DFT results

1. BaCaO6Ti2 (Amm2, No. 38): AM05 computed band gap E_g 2.20 eV
2. Ni3S2 (R32), -3% biaxial strain in the (0001) plane: rev-vdW-DF2 DOS within ~0.2 eV of E_F 0.404 states/eV per atom, E_strained − E_unstrained 23.98 meV/atom, average of the two in-plane principal stresses (tension taken as positive) -9.903 GPa
3. BaPbSn2O6 (Amm2), -1% biaxial strain in the (001) plane: DFT (PBEsol) (remark: without LO-TO splitting) highest Γ-point phonon frequency 724 cm^-1
4. Li2ZnSnS4 (I-42m): DFT (PBE) computed band gap E_g 1.74 eV; vs experimental value: Li2ZnSnS4 (Pc): band gap 2.87 eV (powder, diffuse reflectance)
5. MoRe3S4Te4 (R3m, No. 160), +1.5% (0001) biaxial strain: DFT (PBE) DOS within ~0.4 eV of E_F 0.266 states/eV per atom, E_strained − E_unstrained 3.905 meV/atom, average of the two in-plane principal stresses (tension taken as positive) 1.848 GPa
6. AgCdO4P (Cmcm, No. 63), -1.5% (001) biaxial strain: PET-OMAD-S (machine-learned potential) E_strained − E_unstrained 2.642 meV/atom, average of the two in-plane principal stresses (tension taken as positive) -2.250 GPa
7. CsCl-type ClLi: r²SCAN+D3(BJ) atomic volume 16.8 Å³ per atom; vs experimental value: ClLi (Fm-3m): volume 17.00 Å³/atom (diffraction)
8. NaReO4 (I41/a), +2.4% biaxial strain in the (001) plane: DFT (PBEsol) lowest zone-centre optic mode frequency (negative when imaginary) 77.91 cm^-1, mean electronic dielectric constant ε_∞ 3.042, direction-averaged n(0) 1.744
9. W, -1.5% (110) biaxial strain: EAM (force field) atomic volume 15.2 Å³ per atom; vs experimental value: unstrained W (Im-3m): volume 15.85 Å³/atom (diffraction)
10. GePbCSn (P3m1): PBEsol+SOC DOS within ~0.2 eV of E_F 0.496 states/eV per atom, average Fermi velocity 6.570 10⁵ m/s
11. tetragonal O2Zr: PW91 computed band gap E_g 4.00 eV; vs experimental value: band gap 5.8 eV (tetragonal)
12. InKSe2 (P-4m2, No. 115): SevenNet-l3i5 (machine-learned potential) atomic volume 37.3 Å³ per atom; vs experimental value: InKSe2 (C2/c): volume 31.17 Å³/atom (diffraction)
13. Ba3S5Sn (I4/mcm, No. 140), under biaxial strain of +3% in the (001) plane, other dimensions fixed: DFT (PBEsol) electron effective mass 0.72 m_e
14. FK (Fm-3m, No. 225): PBE+D3(BJ) mean electronic dielectric constant ε_∞ 1.985, direction-averaged n(0) 1.409, refractive index difference n_e − n_o 0.000; vs experimental value: electronic permittivity 1.85 (square of refractive index), refractive index 1.352 (single crystal, at 589 nm, 298 K)
15. AsCoO7Y2 (Imma, No. 74): PBE+U computed gap between occupied and unoccupied bands at the sampled k-points (may overestimate the band gap, reported as 0 below 0.1 eV) 1.38 eV
16. HfO4Sn (Pmmm, No. 47): DFT-LDA direction-averaged hole mass m_h (harmonic mean) 1.675 m_e
17. AlB2N3 (Amm2, No. 38), P = 3 GPa: r2SCAN meta-GGA computed minimum direct energy gap 3.757 eV
18. Al4AsP2Sb (Pmm2, No. 25): HSE06@PBE computed minimum direct energy gap 1.304 eV
19. Y2GeTiO6 (R32): MACE-MPA-0+D3(BJ) (machine-learned potential) atomic volume 14.0 Å³ per atom
20. PtS2Se2Zr, nanosheet, +3% uniaxial strain along the shortest lattice vector: GFN1-xTB (tight binding) (remark: doubtful) electron effective mass 0.64 m_e
21. SSe5Ti3, nanosheet: DFT (PBE) DOS within ~0.2 eV of E_F 0.228 states/eV per atom
22. PtSiV (F-43m, No. 216), in the VRuSi lattice: PET-OMat-S (machine-learned potential) bulk modulus B_0 200 GPa
23. CrNiB8 (C2/m): DFT-LDA atomic volume 7.3 Å³ per atom
24. zinc-blende GaN (F-43m), +1% biaxial strain in the (001) plane: Stillinger-Weber (force field) atomic volume 11.6 Å³ per atom; vs experimental value: unstrained GaN (P63mc): volume 11.52 Å³/atom (diffraction)
25. CSiO4 (I-4): HSEsol computed band gap E_g 8.79 eV
26. DyNiP (P6_3/mmc, No. 194): DFT (PBE) atomic volume 16.9 Å³ per atom
27. Ce2SnSiO8 (I-4m2), -1% biaxial strain in the (110) plane: PBE0 computed band gap E_g 3.71 eV
28. Mg2Cd3Hg3Te8 (P222): PET-OMAD-S+D3(BJ) (machine-learned potential) atomic volume 32.9 Å³ per atom
29. O6PbSr2Zr (Fm-3m, No. 225): SevenNet-0+D3(BJ) (machine-learned potential) (remark: without LO-TO splitting) highest Γ-point phonon frequency 809 cm^-1
30. As2Ga3P (I-4m2, No. 119): SevenNet-l3i5 (machine-learned potential) bulk modulus B_0 66 GPa
31. PbBiO2Cl (Cmcm), -1% biaxial strain in the (100) plane: HSE06@PBE computed minimum direct energy gap 2.931 eV; vs experimental value: PbBiO2Cl (Cmcm): optical gap 2.45 eV (at an unstated temperature, by diffuse reflectance, on a powder)
32. MgZrF6 (Fm-3m), at 20 GPa: DFT (PBE) a-axis lattice constant 7.603 Å, density 3.468 g/cc, average nearest-neighbor distance 1.861 Å, d_min(Mg–first shell) 1.848 Å, distance from Mg to its farthest first-shell neighbor 1.848 Å, relative volume change -15.92 %